{"compound": "rhombohedral Sc3Co4Hg", "space_group": "R-3m, rhombohedral", "system": "using the Sc3Co4Zn cell parameters", "method": "PBEsol", "average DOS within approximately ±0.2 eV of the Fermi level [states/eV per atom]": 0.524}
{"compound": "monoclinic CoNi2Cu3Al6", "space_group": "Pm, monoclinic", "system": "(001)-plane biaxial strain: +4.5%", "method": "LDA", "average DOS within approximately ±0.4 eV of the Fermi level [states/eV per atom]": 0.353, "highest spin moment of any atom [Bohr magnetons]": 0.000}
{"compound": "chalcopyrite CdSiAs2", "space_group": "I-42d", "system": "at 1 GPa", "method": "HSE06", "theoretical Eg^dir [eV]": 1.583, "observed": "CdSiAs2 (chalcopyrite, I-42d) at ambient pressure: band gap = 1.55 eV (at Γ)"}
{"compound": "ScBiO4", "space_group": "Cmmm", "system": "+1% biaxial strain in the (010) plane", "method": "GW (G0W0@HSE06)", "theoretical band gap [eV]": 2.18}
{"compound": "tetragonal Rh8Cu", "space_group": "I4/mmm, tetragonal", "system": "pressurized to 16 GPa", "method": "PBEsol", "average DOS within approximately ±0.2 eV of the Fermi level [states/eV per atom]": 1.538}
{"compound": "RhCoHgAl", "space_group": "F-43m", "method": "r2SCAN", "remark": "doubtful: the cells may be in different spin or electronic states, so their differences needn't come from the stated change", "lowest q = 0 optical phonon frequency ν_opt (minus sign if imaginary) [1/cm]": 151.0}
{"compound": "Ga2Al3P5", "space_group": "R3m", "system": "+3.6% uniaxial strain along [11-20]", "method": "r2SCAN", "mean transverse normal strain [%]": -0.855}
{"compound": "B1 ZnO", "method": "LDA+U", "volume [A^3/atom]": 8.4, "observed": "ZnO (P63mc): volume = 11.90 Å³/atom (293 K, diffraction)"}